First-principles data

1. Nb<sub>3</sub>TiS<sub>6</sub>Se<sub>2</sub> (space group R-3m): DFT (PBEsol) formation energy -1.08 eV per atom
2. C<sub>14</sub>H<sub>14</sub>N<sub>4</sub>O<sub>6</sub> (space group P-1), 1 GPa: HSE06+D3 calculated band gap 3.55 eV
3. FeNbTi<sub>3</sub> (space group C2/m), 4 GPa: r2SCAN meta-GGA density of states within about 0.2 eV of the Fermi level 0.936 states/eV per atom
4. SnCd<sub>3</sub>S<sub>3</sub>Se (space group P4/mmm): DFT (PBEsol) volume 21.2 Å³ per atom
5. Au<sub>4</sub>BSi (space group C2/m): r2SCAN meta-GGA formation energy 0.32 eV per atom
6. Hf3Si3N8 (space group C2), -0.5% biaxial strain in the (001) plane: HSE06@PBE calculated band gap 3.00 eV
7. InB<sub>6</sub>N<sub>4</sub>As<sub>3</sub> (space group Imm2): DFT-LDA density of states within about 0.4 eV of the Fermi level 0.062 states/eV per atom
8. GeSi<sub>4</sub>C<sub>5</sub> (space group P3m1), at the lattice parameters of SnSi<sub>4</sub>C<sub>5</sub>: SCAN calculated smallest direct gap 3.377 eV
9. Al<sub>4</sub>RhLaSi<sub>2</sub> (space group P4/mmm): HSE06 hybrid DFT density of states within about 0.2 eV of the Fermi level 0.234 states/eV per atom, shear modulus (Hill average) 52.73 GPa, Young's modulus (Hill average) 136.1 GPa, elastic constant C11 171.8 GPa, elastic constant C12 77.23 GPa, elastic constant C13 72.27 GPa
10. V2Pd3 (space group I4/mmm), -3% uniaxial strain along [110]: MEAM (force field) volume 14.4 Å³ per atom
11. BaOsGeO6 (space group P312), +2.4% shear strain between [1-100] and [11-20]: HSE06 hybrid DFT calculated smallest direct gap 1.572 eV, energy relative to the unstrained cell 1.815 meV/atom, shear stress 1.464 GPa
12. Ga3AlN2As2 (space group Pm): HSE06 hybrid DFT calculated band gap 0.00 eV
13. InFeLa<sub>3</sub>S<sub>7</sub> (space group P6<sub>3</sub>): r2SCAN meta-GGA (remark: not the ground state; doubtful: the run may have ended in a false, metastable or unconverged electronic or spin state) volume 23.8 Å³ per atom; vs expt.: volume 23.27 Å³/atom (173 K, diffraction)
14. Rb2OsRuF12 (space group C2): DFT (PBEsol) mean distance from the Rb site to its 6 nearest neighbours 2.784 Å
15. InCd<sub>2</sub>SbO<sub>6</sub> (space group R3), +2.25% [0001] uniaxial strain, lateral dimensions fixed: HSE06 hybrid DFT mean distance to the nearest neighbour 2.063 Å, shortest distance from Sb to its first shell of neighbours 1.991 Å, longest distance from Sb to its first shell of neighbours 2.020 Å
16. Co2Se3 (space group P21/m): vdW-DF2 density of states within about 0.2 eV of the Fermi level 0.537 states/eV per atom
17. Ni<sub>4</sub>Ca<sub>4</sub>Si<sub>3</sub>Ge (space group R3): HSE12s calculated band gap 0.00 eV
18. Bi<sub>2</sub>FeLa<sub>6</sub> (space group P-62m), at the lattice parameters of Y<sub>6</sub>FeBi<sub>2</sub>: HSE06 hybrid DFT density of states within about 0.2 eV of the Fermi level 1.312 states/eV per atom
19. Ag, +0.75% biaxial strain parallel to (110): HSE06 hybrid DFT calculated band gap 0.00 eV; vs expt.: unstrained Ag (Fm-3m): band gap 0 eV (a metal, no gap)
20. Sr<sub>6</sub>TeS<sub>4</sub>Se (space group C2/m), 1.5 GPa: HSE06 hybrid DFT calculated band gap 2.89 eV
21. Al<sub>2</sub>CrTa<sub>3</sub>C<sub>2</sub> (space group P3m1), +1% biaxial strain parallel to (0001): HISS density of states within about 0.2 eV of the Fermi level 0.271 states/eV per atom, energy relative to the unstrained cell 2.832 meV/atom, mean in-plane stress, positive in tension 2.881 GPa
22. GaAlCs<sub>2</sub>C<sub>4</sub>O<sub>12</sub> (space group P-1): HSE06 hybrid DFT (remark: doubtful) hole mass (harmonic mean over directions) 4.807 m_e
23. Co5RhPt2 (space group P3m1): PBEsol+DMFT calculated band gap 0.00 eV
24. PbAg<sub>2</sub>BaSSe<sub>3</sub> (space group Cm): DFT (PBEsol) formation energy -0.60 eV per atom